First-principles data

LaInNi2O6 (R3, no. 146) by PBEsol => atomic volume 10.7 Å^3/atom
YSc2InN4 (I-4m2, no. 119), +1.5% (001) biaxial strain by SevenNet-l3i5 (machine-learned potential) => atomic volume 13.1 Å^3/atom
VCr2N3 (R32, no. 155) by SevenNet-l3i5 (machine-learned potential) => atomic volume 8.3 Å^3/atom
CuNi2O4 (Fd-3m, no. 227) by PBE+U => atomic volume 10.2 Å^3/atom
PrB6 (Pm-3m) by PBEsol => atomic volume 9.9 Å^3/atom; vs lab value: volume 10.00 Å³/atom (diffraction)
YNbO4 (P21, no. 4) by MACE-MPA-0 (machine-learned potential) => atomic volume 12.5 Å^3/atom; vs lab value: YNbO4 (C2/c): volume 12.36 Å³/atom (diffraction)
Si2GeO6 (C222), +2.25% biaxial strain in the (001) plane by PBEsol => atomic volume 14.9 Å^3/atom
RbF (P63/mmc, no. 194) by PBE => atomic volume 28.5 Å^3/atom; vs lab value: RbF (Fm-3m): volume 22.43 Å³/atom (diffraction)
WSe3 (P4/ncc, no. 130) by PBE+D3(BJ) => atomic volume 27.8 Å^3/atom
δ-MoN (P63mc), -2% uniaxial strain along [0001] by PET-OMat-S (machine-learned potential) => atomic volume 10.1 Å^3/atom; vs lab value: unstrained MoN (P63mc): volume 10.01 Å³/atom (diffraction)
Cd3HgTe4 (Cm, no. 8), -0.5% (010) biaxial strain by PBEsol => atomic volume 34.2 Å^3/atom
HfGeSi4N8 (Pm) by PET-MAD-S 1.6 (machine-learned potential) => atomic volume 11.7 Å^3/atom
SiGe (Imm2, no. 44) by GFN1-xTB (tight binding) => atomic volume 23.1 Å^3/atom
ScBN2 (Cm, no. 8) by MACE-MPA-0 (machine-learned potential) => atomic volume 9.7 Å^3/atom
MgCd (Pm-3m, no. 221) by PBEsol => atomic volume 20.6 Å^3/atom; vs lab value: MgCd (Pmma): volume 21.31 Å³/atom (diffraction)
Y3AlO6 (Cm) by PBE => atomic volume 13.4 Å^3/atom
BeZnSeTe (R3m, no. 160) by LDA => atomic volume 21.8 Å^3/atom
IrNi3Si4 (Pm, no. 6) by LDA => atomic volume 12.2 Å^3/atom
K2MgH4 (I4/mmm, no. 139) by PBEsol => atomic volume 15.3 Å^3/atom; vs lab value: volume 15.82 Å³/atom (diffraction)
Pd2Ge (P63/mmc, no. 194) by LDA => atomic volume 14.3 Å^3/atom
SnSiO4 (P63mc) by PBEsol => atomic volume 22.4 Å^3/atom
MgZnAl4O8 (F-43m, no. 216), at a pressure of 20 GPa by rigid-ion Morse (force field) => atomic volume 8.7 Å^3/atom
6H-SiC (P63mc) by Tersoff (force field) => atomic volume 9.8 Å^3/atom; vs lab value: volume 10.36 Å³/atom (6-layer polytype, diffraction)
Fe3Ni3Se8 (C2/m, no. 12), -3% (001) biaxial strain by MACE-MPA-0 (machine-learned potential) => atomic volume 16.2 Å^3/atom